Computed values

r2SCAN+rVV10 run on trigonal CuScS2 in P-3m1 finished: calculated band-gap energy = 1.83 eV [lab value: CuScS2 (P3m1): band gap = 2.05 eV (powder, diffuse reflection spectroscopy)]
HSE06 run on ScAlO3 perovskite in Pnma finished: calculated band-gap energy = 6.61 eV
HSE06 run on monoclinic Nb2S in C2/m finished: calculated band-gap energy = 0.00 eV
HSE06 run on tetragonal FeGa2S4 in I-4 finished: calculated band-gap energy = 2.96 eV
vdW-DF-cx run on trigonal Pd3Bi2Te2 in P3m1 finished: calculated band-gap energy = 0.00 eV
HSE06 run on tetragonal KThMg2P2N in P4/nmm finished: calculated band-gap energy = 2.10 eV
HSE06 run on LiFeO2 in P63mc finished: calculated band-gap energy = 2.85 eV
r2SCAN run on orthorhombic Ir6ZnGa5 in Immm finished: calculated band-gap energy = 0.00 eV
r2SCAN run on orthorhombic Zn2(AsO4)(OH) in Pnnm finished: calculated band-gap energy = 2.80 eV
HSE06 run on gamma-Ca2SiO4 in Pnma finished: calculated band-gap energy = 5.92 eV
HSE06 run on monoclinic BiO2 in C2/c finished: calculated band-gap energy = 2.35 eV [lab value: optical gap = 2.0 eV (at an unstated temperature)]
r2SCAN+rVV10 run on rhombohedral CaSn2As2 in R-3m, spin-unpolarized finished: calculated band-gap energy = 0.00 eV